Calculations on a (010)-oriented surface of NbMo$_{2}$ (Fmmm) (9.0 Å slab) with GGA-PBE yield a work function Φ of 4.09 eV.
Calculations on strontium replacing lanthanum (Sr$_\text{La}$) in LaHg$_{2}$ (P6/mmm) ((0001)-oriented, in-plane biaxial strain of -3%, 1 of 12 sites doped) with r2SCAN meta-GGA yield an energy of substitution of -0.03 eV.
With r2SCAN meta-GGA, we obtain for Si substituting for P in B2NP (R3m) (1 in 7) an energy of substitution of 2.07 eV.
Calculations on B3N2P (Cm) with GFN1-xTB (tight binding) yield a calculated largest gap near E$_{F}$ of 2.821 eV and a calculated energy gap between occupied and unoccupied states of 2.821 eV.
Calculations on LaYAl$_{2}$O$_{6}$ (I-42m) with LAK yield a calculated energy band gap of 4.35 eV.
In experiments on MoS2 (P63/mmc), the electron affinity is 4 eV. Calculations on a sheet of 3R-MoS2 (R3m) (3 layers) with DFT-LDA (remark: doubtful) yield an electron affinity χ of 4.64 eV.
Calculations on a neutral tantalum vacancy (V$_\text{Ta}$) in TiTaSi$_{4}$ (Amm2) (30-atom cell, μ$_{i}$ = μ$_{i}$(pure element)) with GGA-PBE (remark: doubtful: it includes the strain energy of another functional's geometry) yield an E$_{form}$ of 0.97 eV.
With PBE+D3(BJ), we obtain for Ga$_{2}$AlB$_{2}$P$_{5}$ (R3m) a reciprocal of the direction-averaged inverse hole effective mass of 0.311 m₀.
Calculations on a 2D form of ordered AlTe$_{0.5}$Se$_{0.5}$ (R3m) (number of layers: 1) with DFT-LDA (remark: doubtful) yield an ionization potential of 5.35 eV.
With GGA-PBE, we obtain for a (11-20)-oriented surface of Al$_{2}$NP (R3m) (8.6 Å slab) (remark: doubtful: it includes the strain energy of another functional's geometry) a surface energy of 0.43 J/m².
With GGA-PBEsol, we obtain for ordered CuIn$_{0.75}$Ga$_{0.25}$O$_{2}$ (P-3m1) a lattice parameter a of 3.225 angstrom and a c of 23.10 angstrom.
Experiment gives PbTe (Fm-3m) an ionisation energy of 5 eV (photoemission threshold). Calculations on a (110)-oriented surface of PbTe (lead monotelluride) (Fm-3m) (9.0 Å slab) with GGA-PBE yield an ionization potential of 4.62 eV.
With r2SCAN meta-GGA, we obtain for Li$_{4}$SiCPN$_{3}$ (Amm2) a calculated energy band gap of 1.71 eV.
In experiments on bulk CuCl (γ, F-43m), the band gap is 3.39 eV. With GGA-PBE, we obtain for a (11-20)-oriented surface of wurtzite copper monochloride (P6$_{3}$mc) (7.4 Å slab) a calculated direct gap E$_{g}$,dir of 1.400 eV.
Calculations on the (010) surface of TiB (Pnma) (9.1 Å film) with GGA-PBE yield a work function Φ of 3.85 eV.
With GGA-PBEsol, we obtain for the (11-20) surface of GaAl4As3Sb2 (R3m) (6.2 Å film) an ionization potential of 5.10 eV.
With r2SCAN meta-GGA, we obtain for Fe3PtPdNi (Pm) a net magnetization of 1.73 μB per atom.
Calculations on Cd substituting for Pb (next to 13 Li and 1 Pb) in Li7Pb2 (Cmmm) (1 in 8) with r2SCAN meta-GGA (remark: doubtful) yield an energy of substitution of 0.75 eV.
With B3PW91, we obtain for ordered InSb$_{0.75}$P$_{0.25}$ (P-43m) (remark: doubtful: the run may have ended in a false, metastable or unconverged electronic or spin state) a calculated energy band gap of 0.00 eV.
Calculations on nitrogen replacing carbon (N$_\text{C}$) in Si$_{2}$CGe (P6$_{3}$mc) (1 in every 8 substituted) with GGA-PBE yield a density of states within about 0.4 eV of the Fermi energy of 0.218 states/eV per atom.
With GGA-PBEsol, we obtain for a (11-20)-oriented surface of Co$_{3}$Ge$_{2}$ (P-6m2) (3.9 Å slab) a work function Φ of 4.84 eV.
With GGA-PBE, we obtain for the (010) surface of HfTiSi2 (Pmc21) (15.4 Å film) a density of states within about 0.2 eV of the Fermi energy of 0.624 states/eV per atom.
With MACE-MPA-0 (machine-learned potential), we obtain for HfZr$_{2}$CN$_{2}$ (P3m1) an elastic stiffness c44 of 177.3 GPa and a VRH Poisson's ratio of 0.241.
With GGA-PBE, we obtain for N substituting for C (next to 3 Cr and 3 Mo) in TaCrMoC3 (P3m1) (under +1% of biaxial strain in the (0001) plane, 1 in 12) an energy of substitution of -0.85 eV.
With GGA-PBEsol, we obtain for Zr2MoWTe16 (I422) a density of states within about 0.4 eV of the Fermi energy of 0.338 states/eV per atom and an excess enthalpy over a mechanical mixture of P422 ZrWTe$_{8}$ and P422 ZrMoTe$_{8}$ of -0.177 meV per atom.
With GGA-PBEsol, we obtain for a (010)-oriented surface of Ta$_{2}$NbWMo$_{2}$ (Cmm2) (9.2 Å slab) (remark: doubtful) a density of states within about 0.2 eV of the Fermi energy of 0.846 states/eV per atom.
With CHGNet 0.3.0 (machine-learned potential), we obtain for ordered Mg$_{0.25}$Cd$_{0.75}$F$_{2}$ (Pm-3m) an average volume per atom of 13.1 Å3/atom.
In experiments on NiSi (Pnma), the volume is 12.10 Å³/atom (diffraction). With PET-OMAD-S (machine-learned potential), we obtain for MnP-type nickel monosilicide an average volume per atom of 11.8 Å3/atom.
Calculations on InAlP2 (P3m1) with PET-OMAD-S (machine-learned potential) yield a formation energy of -0.36 eV/atom.
Calculations on a (11-20)-oriented surface of ordered PbS$_{0.8}$Te$_{0.2}$ (R-3m) (4.3 Å slab) with optB86b-vdW yield an ionization potential of 4.96 eV.
Calculations on a (100)-oriented surface of matlockite (PbFCl) (P4/nmm) (6.1 Å slab) with PBE+SOC yield a surface energy of 0.27 J/m².
Calculations on a neutral molybdenum vacancy (V$_\text{Mo}$) (next to 3 S and 3 Te) in ordered MoSSe$_{0.5}$Te$_{0.5}$ (P3m1) (supercell of 24 atoms) with rev-vdW-DF2 (remark: doubtful: the moment doesn't fit the electron count, so bands are partly filled on this k-mesh) yield a total spin moment m$_{s}$ of the cell of 0.750 Bohr magnetons and a largest atomic spin magnetic moment of 0.108 Bohr magnetons.